{"formula": "face-centered cubic palladium", "experiment": "shear modulus = 44 GPa (fcc), Young's modulus = 117 GPa (fcc), C11 = 227 GPa (fcc, 300 K), C12 = 173 GPa (fcc)", "xc": "DFT-LDA", "D(E) averaged from about 0.2 eV below to about 0.2 eV above EF [states/eV per atom]": 2.071, "⟨vF⟩ [10⁵ m/s]": 3.080, "shear modulus (VRH average) [GPa]": 58.97, "Hill Young's modulus EH [GPa]": 162.8, "C11 [GPa]": 270.4, "C12 [GPa]": 204.5}
{"formula": "rock-salt tin monotelluride", "sg": "Fm-3m", "case": "uniaxially strained by +1.6% along [110]", "experiment": "unstrained SnTe (Fm-3m): volume = 31.55 Å³/atom (diffraction)", "xc": "PET-MAD-S 1.6 (machine-learned potential)", "V/N [A^3/atom]": 32.8}
{"formula": "monoclinic caustic soda", "case": "uniaxially strained by +1.5% along [010]", "xc": "DFT (PBEsol)", "E(ε) − E(0) [meV per atom]": 0.552, "uniaxial stress (+ tensile, − compressive) [GPa]": 1.178}
{"formula": "antifluorite dilithium selenide", "xc": "DFT (PBEsol)", "calculated E_gap [eV]": 2.81}
{"formula": "Na2MgPbO4", "sg": "I-4m2", "case": "3 GPa", "xc": "PBE+D3", "calculated E_gap [eV]": 1.43}
{"formula": "Hf2Ta3C5", "sg": "C2/m", "case": "uniaxially strained by -2% along [010]", "xc": "DFT (PBE)", "cell length a [angstrom]": 10.17, "length of lattice vector b [angstrom]": 4.459, "cell parameter along the c axis [angstrom]": 7.191, "calculated density [g/cc]": 13.80, "nearest-neighbor distance averaged over all atoms [angstrom]": 2.230, "minimum first-shell coordination distance d_min of Hf [angstrom]": 2.230}
{"formula": "Ga2AlN3", "sg": "Cm", "case": "-4.5% equibiaxial strain in (100)", "xc": "DFT (PBE)", "cell length a [angstrom]": 12.06, "length of lattice vector b [angstrom]": 3.044, "cell parameter along the c axis [angstrom]": 7.228, "calculated density [g/cc]": 5.372, "nearest-neighbor distance averaged over all atoms [angstrom]": 1.892, "minimum first-shell coordination distance d_min of N [angstrom]": 1.868}
{"formula": "GaAl2As3", "sg": "P3m1", "case": "+2.4% equibiaxial strain in (0001)", "xc": "PET-MAD-S 1.6+D3(BJ) (machine-learned potential)", "E(ε) − E(0) [meV per atom]": 12.23, "avg. in-plane stress (+ = tension) [GPa]": 3.500}
{"formula": "aluminium thiophosphate", "sg": "I222", "case": "+1.6% equibiaxial strain in (001)", "xc": "rev-vdW-DF2", "calculated E_gap [eV]": 2.19}
{"formula": "BAlAsSb", "sg": "R3m", "xc": "PBE+D3", "remark": "without LO-TO splitting", "maximum zone-center phonon frequency (no LO-TO splitting) [1/cm]": 590}
{"formula": "WMoRu6", "sg": "P-6m2", "xc": "PET-OMAD-S (machine-learned potential)", "bulk elastic modulus [GPa]": 304}
{"formula": "CsAu3Se2", "sg": "P-3m1", "xc": "RPBE", "calculated E_gap [eV]": 2.56}